First-principles data

PBEsol predicts that a slab cut parallel to the (001) plane of FeCo$_2$ (about 8 Å thick ({0001} on the underlying hexagonal axes), with Mn for the outermost Fe) has a magnetization M of 2.04 μ_B/atom.

PBE+D3(BJ) predicts that v$_{\mathrm{Te}}^{×}$ (next to 3 Mo) in trigonal MoVS$_2$Te$_2$ (P3m1) (24-atom cell) has a DOS within ~0.4 eV of E$_F$ of 0.464 states/eV per atom, a spin polarisation near the Fermi level of -17.01 %, a total magnetization of the cell of 3.061 μB and a maximum site-projected spin moment of 0.617 μB.

PBE+D3(BJ) gives a two-dimensional structure of orthorhombic GaTeCl (Pnnm) (2 layers) an electron affinity (EA) of 4.26 eV.

PBE+D3(BJ) gives Bi$_{\mathrm{W}}$ in trigonal NbWS$_2$Se$_2$ (P3m1) (1 in 4) an a-axis length of 3.392 Å, a c of 12.16 Å, a ⟨d⟩ from the doped site to its 6 NNs of 2.724 Å and a volume change per atom of 5.308 %.

MACE-MPA-0 (machine-learned potential) gives rhombohedral Lu$_2$ScAlO$_6$ (R3) a formation energy per atom of -3.55 eV/atom.

r²SCAN+rVV10 predicts that a neutral W vacancy (next to 6 S) in WSTe (P-6m2) (36-atom cell) (remark: doubtful: the moment doesn't fit the electron count, so bands are partly filled on this k-mesh) has a total magnetization of the cell of 0.526 μB and a maximum site-projected spin moment of 0.085 μB.

r2SCAN gives monoclinic Al$_2$TaNbO$_8$ (Cm) a calculated E$_g$ of 3.54 eV.

r2SCAN gives the (100) facet of orthorhombic BaBiO$_2$Cl (Cmcm) (11.6 Å film) an E$_{vac}$ − E$_{VBM}$ of 6.24 eV.

r2SCAN gives the (010) surface of Cu2Al3 (C2/m) (4.4 Å film) (remark: doubtful: it includes the strain energy of another functional's geometry) an E$_{surf}$ of 1.29 J m-2.

PBEsol+D3 predicts that N$_{\mathrm{O}}$ (site 3 of 3) in a sheet of SbAsO$_4$ (1 in 16) has an electron affinity (EA) of 5.46 eV.

SevenNet-l3i5 (machine-learned potential) gives orthorhombic WPt (Pmma) a volume per atom of 15.6 Å³/atom.

PBE predicts that the (11$\bar{2}$0) facet of trigonal Rb$_2$PdC$_2$ (P$\bar{3}$m1) (8.0 Å film) has a calculated lowest direct bandgap of 1.020 eV. Experimentally, bulk Rb2PdC2 (P-3m1) has a smallest direct gap of 2.77 eV (powder, diffuse reflectance).